We ran r²SCAN on In₃SeS₃ in I4̄3m and found that its volume is 23.3 Å3/atom.
When Hf₂Se₃S₃ in Pm is calculated with HSE06+D3, the volume is 21.3 Å3/atom.
We ran rev-vdW-DF2 on Na₂PdTeS in Cm and found that its volume is 24.3 Å3/atom.
When BAsO₃ in R3 is calculated with r2SCAN+rVV10, the volume is 13.3 Å3/atom.
When thulium gallium silicide (TmGaSi) in I4₁md is calculated with r²SCAN, the volume is 18.9 Å3/atom.
When bismuth indium selenide (BiInSe₂) in C2 is calculated with r²SCAN, the volume is 32.8 Å3/atom.
We ran r2SCAN0 on scandium gallium hafnium oxide (Sc₂Ga₂Hf₅O₁₆) in C2/m and found that its volume is 12.5 Å3/atom.
When rhenium copper arsenide (Re₃Cu₃As₄) in R3̄ is calculated with r²SCAN, the volume is 15.9 Å3/atom.
When (Se₄S₂)(Se₆)₂ in P1̄ is calculated with r²SCAN, the volume is 29.3 Å3/atom.
We ran r²SCAN on LiAuGe2Cl6 in R-3 and found that its volume is 33.0 Å3/atom.
When FeTiO3 in Pna21 is calculated with r2SCAN+U, the volume is 10.2 Å3/atom. Experimentally, FeTiO3 (R-3) has a volume of 10.53 Å³/atom (diffraction).
We ran r²SCAN on CrVO4-type indium(III) phosphate in Cmcm and found that its volume is 12.1 Å3/atom. As measured, it has a volume of 11.75 Å³/atom (diffraction).